## O₈PVY₂ (space group I4̄m2, #119)
PBEsol results
shear modulus (Hill average): 54.67 GPa
Young's modulus (Hill average): 145.1 GPa
elastic constant C11: 249.7 GPa
elastic constant C12: 41.23 GPa
elastic constant C13: 91.13 GPa

## InSbSe₂Te (space group Cm, #8)
rVV10 results
shear modulus (Hill average): 14.90 GPa
Young's modulus (Hill average): 39.17 GPa
Poisson's ratio (Hill average): 0.315

## AgGa₂Ti (space group P4/mmm, #123)
MACE-MPA-0 (machine-learned potential) results
shear modulus (Hill average): 51.23 GPa
Young's modulus (Hill average): 132.0 GPa
elastic constant C11: 154.7 GPa
elastic constant C12: 64.25 GPa
elastic constant C13: 85.22 GPa
elastic constant C33: 162.8 GPa

## ordered Ga₀.₂₅Al₀.₇₅As₀.₅P₀.₂₅Sb₀.₂₅ (space group Cm, #8)
PET-OMat-S (machine-learned potential) results
shear modulus (Hill average): 36.77 GPa
Young's modulus (Hill average): 92.25 GPa
highest zone-centre vibration of the computed cell: 373.3 cm⁻¹
energy of mixing from GaAl3P3Sb and GaAl3As3Sb in the R3m structure: 2.762 meV/atom
Poisson's ratio (Hill average): 0.254
Vickers hardness (empirical estimate): 5.553 GPa

## Ca₂SnTe₃ (space group Immm, #71)
PET-OMAD-S (machine-learned potential) results
shear modulus (Hill average): 24.57 GPa
Young's modulus (Hill average): 60.95 GPa
Poisson's ratio (Hill average): 0.241
longitudinal speed of sound in a polycrystal: 3.743 km/s
transverse speed of sound in a polycrystal: 2.188 km/s
elastic Debye temperature: 229.0 K

## SrCaAgAs (space group F-43m)
PBEsol results
shear modulus (Hill average): 27.32 GPa
Young's modulus (Hill average): 68.32 GPa
elastic constant C11: 94.28 GPa
elastic constant C12: 21.27 GPa
elastic constant C44: 22.47 GPa
Poisson's ratio (Hill average): 0.250

## SrAg2GaGe (space group I4mm)
SevenNet-0 (machine-learned potential) results
shear modulus (Hill average): 15.29 GPa
Young's modulus (Hill average): 41.88 GPa
elastic constant C11: 74.47 GPa
elastic constant C12: 30.99 GPa
elastic constant C13: 50.93 GPa
elastic constant C33: 76.98 GPa

## BaCaCuAl (space group R3m)
PET-OMat-S (machine-learned potential) results
shear modulus (Hill average): 6.43 GPa
Young's modulus (Hill average): 17.22 GPa
elastic constant C11: 33.04 GPa
elastic constant C12: 17.09 GPa
elastic constant C13: 11.29 GPa
elastic constant C33: 21.24 GPa

## Ge₅Se₅SnTe (space group P3m1, #156)
PBEsol results
shear modulus (Hill average): 27.90 GPa
Young's modulus (Hill average): 69.92 GPa
elastic constant C11: 110.1 GPa
elastic constant C12: 23.42 GPa
elastic constant C13: 30.37 GPa

## C₅Nb₂VW₂ (space group P3m1, #156)
PET-OMat-S (machine-learned potential) results
shear modulus (Hill average): 159.7 GPa
Young's modulus (Hill average): 409.4 GPa
elastic constant C11: 538.9 GPa
elastic constant C12: 187.3 GPa
elastic constant C13: 163.5 GPa
elastic constant C33: 722.2 GPa

## AlCa₃Mg₂ (space group P4/mmm, #123)
PET-MAD-S 1.6 (machine-learned potential) results
shear modulus (Hill average): 17.60 GPa
Young's modulus (Hill average): 43.81 GPa
elastic constant C11: 39.58 GPa
elastic constant C12: 20.55 GPa
elastic constant C13: 25.14 GPa
elastic constant C33: 36.52 GPa

## KMgRbSe₄Zn₂ (space group Cm, #8)
SevenNet-l3i5 (machine-learned potential) results
shear modulus (Hill average): 12.30 GPa
Young's modulus (Hill average): 31.79 GPa
highest zone-centre vibration of the computed cell: 245.6 cm⁻¹
energy of mixing from Rb2MgZn2Se4 and K2MgZn2Se4 in the C2/m structure: 1.323 meV/atom
Poisson's ratio (Hill average): 0.292
longitudinal speed of sound in a polycrystal: 3.201 km/s

## ordered GaP₀.₂₅As₀.₇₅ (space group I4̄2m, #121)
r2SCAN results
shear modulus (Hill average): 50.04 GPa
Young's modulus (Hill average): 123.2 GPa
elastic constant C11: 123.5 GPa
elastic constant C12: 52.82 GPa
elastic constant C13: 52.88 GPa

## Ta2MoC2Si (space group I4mm)
MACE-MPA-0 (machine-learned potential) results
shear modulus (Hill average): 83.62 GPa
Young's modulus (Hill average): 224.5 GPa
elastic constant C11: 412.7 GPa
elastic constant C12: 232.4 GPa
elastic constant C13: 137.8 GPa
elastic constant C33: 337.2 GPa

## HfMgNiZn (space group F4̄3m, #216)
PET-OMat-S (machine-learned potential) results
shear modulus (Hill average): 46.11 GPa
Young's modulus (Hill average): 120.6 GPa
elastic constant C11: 144.5 GPa
elastic constant C12: 84.77 GPa
elastic constant C44: 61.69 GPa
Poisson's ratio (Hill average): 0.308

## Mg₂O₂S₂Zr (space group Cm, #8)
MACE-MPA-0 (machine-learned potential) results
shear modulus (Hill average): 28.68 GPa
Young's modulus (Hill average): 75.59 GPa
highest zone-centre vibration of the computed cell: 499.6 cm⁻¹
energy of mixing from Mg2ZrO4 and Mg2ZrS4 in the C2/m structure: 110.2 meV/atom
Poisson's ratio (Hill average): 0.318
longitudinal speed of sound in a polycrystal: 5.898 km/s

## La₂Rh (space group R3̄m, #166)
PET-MAD-S 1.6 (machine-learned potential) results
shear modulus (Hill average): 14.93 GPa
Young's modulus (Hill average): 39.58 GPa
elastic constant C11: 66.77 GPa
elastic constant C12: 44.15 GPa
elastic constant C13: 23.28 GPa
elastic constant C33: 43.82 GPa

## K6B2Sb3As (space group P1)
SevenNet-l3i5 (machine-learned potential) results
shear modulus (Hill average): 4.22 GPa
Young's modulus (Hill average): 11.44 GPa
highest zone-centre vibration of the computed cell: 1070 cm⁻¹
Poisson's ratio (Hill average): 0.355
longitudinal speed of sound in a polycrystal: 2.619 km/s
transverse speed of sound in a polycrystal: 1.242 km/s

## As₄Ca₂Ga₂Sr (space group C2/m, #12)
PET-OMat-S (machine-learned potential) results
shear modulus (Hill average): 21.88 GPa
Young's modulus (Hill average): 53.66 GPa
Poisson's ratio (Hill average): 0.226
longitudinal speed of sound in a polycrystal: 3.875 km/s
transverse speed of sound in a polycrystal: 2.305 km/s
elastic Debye temperature: 252.7 K

## CuAlSTe (space group I212121)
PET-OMAD-S (machine-learned potential) results
shear modulus (Hill average): 28.10 GPa
Young's modulus (Hill average): 74.04 GPa
Poisson's ratio (Hill average): 0.317
longitudinal speed of sound in a polycrystal: 4.732 km/s
transverse speed of sound in a polycrystal: 2.448 km/s
elastic Debye temperature: 290.5 K

## Cu₂GeMgTe₄ (space group I4̄2m, #121)
PBEsol results
shear modulus (Hill average): 19.53 GPa
Young's modulus (Hill average): 52.01 GPa
elastic constant C11: 68.69 GPa
elastic constant C12: 44.82 GPa
elastic constant C13: 42.77 GPa
elastic constant C33: 66.13 GPa

## GaNbO₄ (space group I4̄, #82)
PET-OMAD-S (machine-learned potential) results
shear modulus (Hill average): 16.37 GPa
Young's modulus (Hill average): 46.31 GPa
elastic constant C11: 115.9 GPa
elastic constant C12: 70.72 GPa
elastic constant C13: 83.34 GPa
elastic constant C33: 103.5 GPa

## Sn₆Zr (space group Fm3̄m, #225)
MACE-MPA-0 (machine-learned potential) results
shear modulus (Hill average): 8.92 GPa
Young's modulus (Hill average): 25.57 GPa
elastic constant C11: 65.96 GPa
elastic constant C12: 62.17 GPa
elastic constant C44: 21.51 GPa
Poisson's ratio (Hill average): 0.433

## ordered Mg₀.₂₅Cd₀.₂₅Zn₀.₅S (space group I4̄2m, #121)
PET-MAD-S 1.6+D3(BJ) (machine-learned potential) results
shear modulus (Hill average): 24.39 GPa
Young's modulus (Hill average): 65.46 GPa
elastic constant C11: 86.41 GPa
elastic constant C12: 59.23 GPa
elastic constant C13: 59.89 GPa
elastic constant C33: 91.49 GPa

## ordered Sr₀.₅Ca₀.₅Cd (space group Fm3̄m, #225)
PET-MAD-S 1.6 (machine-learned potential) results
shear modulus (Hill average): 17.84 GPa
Young's modulus (Hill average): 44.97 GPa
elastic constant C11: 45.66 GPa
elastic constant C12: 24.12 GPa
elastic constant C44: 25.02 GPa
Poisson's ratio (Hill average): 0.261

## In6PAs5 (space group P-4m2)
PET-MAD-S 1.6 (machine-learned potential) results
shear modulus (Hill average): 24.58 GPa
Young's modulus (Hill average): 64.46 GPa
elastic constant C11: 95.63 GPa
elastic constant C12: 28.12 GPa
elastic constant C13: 46.78 GPa
elastic constant C33: 77.89 GPa

## cubic perovskite CaSnO3 (space group Pm-3m)
PBEsol results
shear modulus (Hill average): 87.77 GPa
Young's modulus (Hill average): 223.0 GPa
elastic constant C11: 321.1 GPa
elastic constant C12: 82.22 GPa
elastic constant C44: 71.28 GPa
expt.: CaSnO3 (Pnma): shear modulus = 89.3 GPa (powder, ultrasonic interferometry)

## KNaRbSb (space group F4̄3m, #216)
MACE-MPA-0 (machine-learned potential) results
shear modulus (Hill average): 4.95 GPa
Young's modulus (Hill average): 13.18 GPa
elastic constant C11: 21.78 GPa
elastic constant C12: 8.58 GPa
elastic constant C44: 4.08 GPa
Poisson's ratio (Hill average): 0.331

## ordered Ga₀.₂₅Al₀.₇₅P₀.₇₅As₀.₂₅ (space group Pmm2, #25)
PBEsol results
shear modulus (Hill average): 45.53 GPa
Young's modulus (Hill average): 115.4 GPa
Poisson's ratio (Hill average): 0.267
Vickers hardness (empirical estimate): 6.876 GPa
longitudinal speed of sound in a polycrystal: 6.739 km/s

## AlNbRh₂ (space group P4/mmm, #123)
PET-OMAD-S (machine-learned potential) results
shear modulus (Hill average): 97.17 GPa
Young's modulus (Hill average): 251.7 GPa
elastic constant C11: 338.1 GPa
elastic constant C12: 112.4 GPa
elastic constant C13: 158.8 GPa
elastic constant C33: 304.2 GPa

## Al₂PdZr (space group Cmcm, #63)
PET-OMat-S (machine-learned potential) results
shear modulus (Hill average): 59.28 GPa
Young's modulus (Hill average): 153.4 GPa
Poisson's ratio (Hill average): 0.294
longitudinal speed of sound in a polycrystal: 5.804 km/s
transverse speed of sound in a polycrystal: 3.134 km/s
elastic Debye temperature: 402.6 K

## ordered Zr₀.₅Ti₀.₅Au₄ (space group P4/m, #83)
PET-OMAD-S (machine-learned potential) results
shear modulus (Hill average): 44.65 GPa
Young's modulus (Hill average): 122.8 GPa
highest zone-centre vibration of the computed cell: 200.7 cm⁻¹
energy of mixing from TiAu4 and ZrAu4 in the I4/m structure: 1.504 meV/atom
Poisson's ratio (Hill average): 0.375
longitudinal speed of sound in a polycrystal: 3.645 km/s